First-principles data

Calculations on antifluorite disodium oxide (+2.4% uniaxial strain along [111]) with GW (G0W0 from PBE) yield a computed direct band gap of 3.391 eV. With DFT-PBE, we obtain for LaYO3 (space group P3m1) (-2.25% uniaxial strain along [1-100]) (remark: doubtful) an orientationally averaged effective hole mass (harmonic average) of 1.171 mₑ. Measurements on NiTe2 (P-3m1) find a volume of 22.94 Å³/atom (diffraction). With DFT (LDA), we obtain for CdI2-type nickel ditelluride a volume per atom of 21.8 Å³/atom. Calculations on SrHfSb2Te2 (space group P4mm, No. 99) with WC yield a volume per atom of 27.7 Å³/atom. Calculations on ordered Ga0.25In0.75Sb (space group Amm2, No. 38) with rev-vdW-DF2 (remark: without LO-TO splitting) yield a maximum zone-center phonon frequency (no LO-TO splitting) of 248 1/cm. Calculations on W2AlN3 (space group Immm, No. 71) with DFT-PBEsol yield a ρ of 12.82 g cm⁻³, an avg. NN distance r_NN of 2.028 Å, an a-axis length of 2.821 Å, a b-axis lattice constant of 4.150 Å, a length of lattice vector c of 9.662 Å and an average distance from the Al site to its 6 nearest neighbors of 1.994 Å. Calculations on FeMnO2 (space group C2/m, No. 12) with revPBE yield a ΔH_f of -1.22 eV per atom. Measurements on Cs2SnBr6 (Fm-3m) find a bulk modulus of 11 GPa (powder, synchrotron X-ray diffraction to 20 GPa). With DFT (LDA), we obtain for vacancy-ordered double perovskite Cs2SnBr6 (space group Fm-3m) a bulk elastic modulus of 21 GPa.